- marcasite iron disulfide, ε_[001] = +1.6%, uniaxial: PET-MAD-S 1.6+D3(BJ) (machine-learned potential) average volume per atom 13.4 Å^3/atom [experiment: unstrained FeS2 (Pnnm): volume 13.61 Å³/atom (diffraction)]
- hexagonal yttrium disilicide, +3% isotropic strain within the (0001) plane: PET-OMAD-S (machine-learned potential) average volume per atom 19.4 Å^3/atom [experiment: unstrained YSi2 (P6/mmm): volume 17.53 Å³/atom (diffraction)]
- Au5Sn (space group R32, no. 155): MACE-MPA-0 (machine-learned potential) average volume per atom 19.0 Å^3/atom [experiment: volume 17.88 Å³/atom (diffraction)]
- Zn2ScAl3O8 (space group R-3m): DFT (PBEsol) average volume per atom 10.0 Å^3/atom